Calculated properties

At the DFT-r2SCAN level, orthorhombic In5P4Sb [Imm2] (-2.4% equibiaxial strain in (100)) shows a volume of 26.6 Å³/atom. At the DFT-HSE06 level, cubic LuLiCs2Cl6 [Fm-3m] shows a volume of 28.9 Å³/atom. According to DFT-HSE06, rhombohedral ZnHf2N [R-3m] has a volume of 15.6 Å³/atom. According to DFT-r2SCAN, orthorhombic TiHf4Sc [Amm2] (-1.2% equibiaxial strain in (100)) has a volume of 21.4 Å³/atom. At the PET-OMat-S (machine-learned potential) level, rhombohedral Pb2MgGe2S5 [R3m] shows a volume of 22.3 Å³/atom. At the MS-PBEl level, trigonal Ag2NaKSe2 [P-3m1] shows a volume of 25.9 Å³/atom. According to DFT-r2SCAN, rhombohedral Ga3RuCaLi [R3m] (-1.5% equibiaxial strain in (0001)) has a volume of 17.2 Å³/atom. At the HSEsol level, Ta3Al5 [Fmm2] shows a volume of 16.4 Å³/atom. At the EAM (force field) level, tetragonal Au4Ti [I4/m] shows a volume of 17.4 Å³/atom. At the DFT-PBEsol level, monoclinic RuOsAs4 [P2/m] shows a volume of 16.7 Å³/atom. Experiment gives Zn2Ge3O8 (P4332) a volume of 10.65 Å³/atom (diffraction). At the DFT-r2SCAN level, monoclinic Zn2Ge3O8 [C2/m] shows a volume of 10.4 Å³/atom. At the HISS+SOC level, tetragonal SrCs2F4 [I4/mmm] (-0.5% equibiaxial strain in (001)) shows a volume of 23.9 Å³/atom. At the DFT-HSE06 level, tetragonal Sn4Re [I4/mmm] shows a volume of 24.7 Å³/atom. In the lab, PbZrO3 (Pbam) shows a volume of 14.27 Å³/atom (100 K, diffraction). At the DFT-HSE06 level, PbZrO3 [Imma] shows a volume of 14.1 Å³/atom. At the GFN1-xTB (tight binding) level, orthorhombic Ga5P2As3 [Imm2] shows a volume of 23.3 Å³/atom. At the DFT (LDA) level, trigonal ZrHf2SeTe5 [P3m1] (under 8 GPa pressure) shows a volume of 23.2 Å³/atom.